DFT results

| formula | space group | system | functional | remark | result | lab value |
|---|---|---|---|---|---|---|
| MoSi6W2 | C222, orthorhombic | +2.4% biaxial strain in the (100) plane, other dimensions held | DFT-PBEsol | - | elastic strain energy 25.91 meV atom⁻¹; direction-averaged in-plane stress σip (positive for tension) 12.36 GPa | - |
| MgO6Zn5 | P31m, trigonal | +1% biaxial strain in the (10-10) plane | DFT (LDA) | - | calculated smallest valence-to-conduction band gap at the same k-point 1.303 eV | - |
| LiNbO3-type zinc metastannate | - | +2% uniaxial strain along [11-20] | MACE-MPA-0 (machine-learned potential) | - | average volume per atom 12 Å3/atom | - |
| CoNi4Si10 | R-3m, rhombohedral | -1.5% uniaxial strain along [0001] | GFN1-xTB (tight binding) | - | elastic strain energy 0.839 meV atom⁻¹; uniaxial stress σ (positive in tension) -1.230 GPa | - |
| O3Se3W2 | Cmm2, orthorhombic | - | r²SCAN+D3(BJ)-ATM | - | average volume per atom 26 Å3/atom | - |
| Ag2Ca3 | P4/mbm, tetragonal | - | DFT-PBE | - | lowest q = 0 optical phonon frequency ν_opt (minus sign if imaginary) 63.40 cm-1 | - |
| HfN6Zr5 | P-6m2, hexagonal | - | DFT-PBE | - | electronic density of states near the Fermi level (within about 0.4 eV) 0.272 states/eV per atom | - |
| NbO6Sb2 | Pbca, orthorhombic | - | DFT (LDA) | doubtful: it includes the strain energy of another functional's geometry | ΔHf -2.1 eV atom⁻¹ | - |
| LiNbO3 (lithium niobate) | Pna2_1, orthorhombic | - | MACE-MPA-0+D3(BJ) (machine-learned potential) | - | average volume per atom 11 Å3/atom | LiNbO3 (R3c): volume 10.62 Å³/atom (diffraction) |
| MgZn3O4 | Pmm2 | -1.5% biaxial strain in the (001) plane | BLYP+D3 | - | effective mass of electrons 0.22 m_0 | - |
| MgS (magnesium sulfide) | P6_3mc, hexagonal | -1% uniaxial strain along [1-100] | MACE-MPA-0 (machine-learned potential) | - | elastic strain energy 0.392 meV atom⁻¹; uniaxial stress σ (positive in tension) -0.537 GPa | - |
| TiN (titanium nitride) | - | on the lattice of HfN | DFT-PBEsol | - | bulk modulus B 119 GPa | unstrained TiN (rock-salt, Fm-3m): bulk modulus 318 GPa |